Calculated properties

Formula  Space group  experiment  Theory  max. atomic moment [μ_B]  net magnetization [T]  Magnetic energy difference ΔE = E$_{other}$ − E$_{FM}$ (lowest-energy other order) [meV per magnetic atom]
NiTeO$_3$  Pnma, no. 62  ordered moment = 1.88 μB (for Ni, along b, 2.5 K, neutron powder diffraction)  r2SCAN+U+rVV10  1.69  0.00  -26